DFT results

formula; symmetry; case; functional; remark; result; experiment
Ta4AlW5; P4/mmm; -; hybrid DFT (HSE06); -; average DOS within approximately ±0.2 eV of the Fermi level 0.598 states/eV per atom; -
Cu3Ni2Pd2Ti; P4mm; -; DFT (r2SCAN); -; average DOS within approximately ±0.2 eV of the Fermi level 0.285 states/eV per atom; -
TiPt3Ag2; Cmmm; -; DFT (PBEsol); -; "average DOS within approximately ±0.2 eV of the Fermi level 0.430 states/eV per atom; arithmetic mean of the Voigt and Reuss shear moduli 76.43 GPa; Young's modulus (Voigt–Reuss–Hill average) 203.8 GPa; Poisson's ratio ν_H in the Hill approximation 0.333; longitudinal acoustic velocity (polycrystalline average) 4.470 km s⁻¹; polycrystalline shear wave velocity 2.235 km s⁻¹"; -
Dy3GeSi2Zn3; P-62m; -; HISS; -; "average DOS within approximately ±0.2 eV of the Fermi level 0.481 states/eV per atom; DOS spin polarization near E_F 33.97 %; max. atomic spin moment m_s 5.106 μB"; -
AlB2-type B2Cr; -; -; LDA (VWN); -; "average DOS within approximately ±0.2 eV of the Fermi level 0.871 states/eV per atom; mean magnitude of the group velocity on the Fermi surface 2.791 10⁵ m/s; DOS spin polarization near E_F 42.64 %; max. atomic spin moment m_s 0.359 μB"; ordered moment 0.5 μB (hexagonal C32 (AlB2-type), single crystal, for Cr, neutron scattering)
AlFeMnW; F-43m; -; AM05; -; "average DOS within approximately ±0.2 eV of the Fermi level 0.260 states/eV per atom; mean magnitude of the group velocity on the Fermi surface 2.226 10⁵ m/s"; -
AuCuNiSr; Pm; biaxially strained by +0.5% in the (100) plane; hybrid DFT (HSE06); -; average DOS within approximately ±0.2 eV of the Fermi level 0.277 states/eV per atom; -
Ti5Rh3; Im-3m; -; DFT (PBEsol); -; "average DOS within approximately ±0.2 eV of the Fermi level 1.104 states/eV per atom; arithmetic mean of the Voigt and Reuss shear moduli 51.26 GPa; Young's modulus (Voigt–Reuss–Hill average) 140.8 GPa; C11 247.5 GPa; C12 154.6 GPa; C44 54.73 GPa"; -
In3S; Imm2; -; hybrid DFT (HSE06); doubtful: it relaxed to a cell whose proportions differ from the given one's by over 8%; "average DOS within approximately ±0.2 eV of the Fermi level 0.243 states/eV per atom; mean magnitude of the group velocity on the Fermi surface 7.924 10⁵ m/s"; -
Mn3FeCo4; P4/mmm; -; rVV10; -; "average DOS within approximately ±0.2 eV of the Fermi level 0.767 states/eV per atom; DOS spin polarization near E_F 73.89 %; arithmetic mean of the Voigt and Reuss shear moduli 105.2 GPa; Young's modulus (Voigt–Reuss–Hill average) 267.2 GPa; C11 299.4 GPa; C12 141.5 GPa"; -
LuSi2; I4_1/amd; -; r²SCAN-L; -; average DOS within approximately ±0.2 eV of the Fermi level 0.330 states/eV per atom; -
As2Sc3Te; P-3m1; -; LDA+SOC; -; average DOS within approximately ±0.2 eV of the Fermi level 0.297 states/eV per atom; -
Pb2CSn; Ama2; +1.5% biaxial strain in the (001) plane; MS2; -; average DOS within approximately ±0.2 eV of the Fermi level 0.326 states/eV per atom; -
FeCo2Ge; P4/mmm; +0.8% biaxial strain in the (001) plane; DFT (r2SCAN); -; "average DOS within approximately ±0.2 eV of the Fermi level 0.268 states/eV per atom; mean magnitude of the group velocity on the Fermi surface 5.728 10⁵ m/s; DOS spin polarization near E_F 21.23 %; max. atomic spin moment m_s 3.043 μB"; -
Cu2Pd5; C2/m; in the unit cell of Pt2Pd5; DFT (PBEsol); -; average DOS within approximately ±0.2 eV of the Fermi level 1.336 states/eV per atom; -
Sc2Se3; Immm; in the unit cell of Ag2Se3; DFT (r2SCAN); -; average DOS within approximately ±0.2 eV of the Fermi level 0.641 states/eV per atom; -
CTa3; Cmcm; in the unit cell of V3C; r²SCAN+rVV10; -; average DOS within approximately ±0.2 eV of the Fermi level 0.369 states/eV per atom; -
RuY; Pm-3m; -1.5% strain applied along the [111] axis; DFT (r2SCAN); -; "average DOS within approximately ±0.2 eV of the Fermi level 0.667 states/eV per atom; mean magnitude of the group velocity on the Fermi surface 6.905 10⁵ m/s; strain energy 1.184 meV atom⁻¹; uniaxial normal stress (compression negative) -1.452 GPa"; -
PtAgIr6; P4/mmm; -; DFT (PBEsol); -; "average DOS within approximately ±0.2 eV of the Fermi level 1.490 states/eV per atom; arithmetic mean of the Voigt and Reuss shear moduli 141.9 GPa; Young's modulus (Voigt–Reuss–Hill average) 372.0 GPa; C11 481.3 GPa; C12 251.8 GPa; C13 251.4 GPa"; -
Al5As2N3; I4/mmm; -; DFT (LDA); -; average DOS within approximately ±0.2 eV of the Fermi level 0.143 states/eV per atom; -
AsHfPZr; P-6m2; -; DFT (LDA); -; average DOS within approximately ±0.2 eV of the Fermi level 0.241 states/eV per atom; -
SnTi3; Pm-3m; -; TM; -; average DOS within approximately ±0.2 eV of the Fermi level 1.378 states/eV per atom; -
Co4CuPt; Pmm2; -; hybrid DFT (HSE06); -; "average DOS within approximately ±0.2 eV of the Fermi level 0.274 states/eV per atom; DOS spin polarization near E_F -12.44 %; max. atomic spin moment m_s 2.336 μB"; -
UCu2; Cmcm; -; optPBE-vdW; doubtful: the cell isn't fully relaxed; "average DOS within approximately ±0.2 eV of the Fermi level 3.261 states/eV per atom; max. atomic spin moment m_s 0.000 μB"; -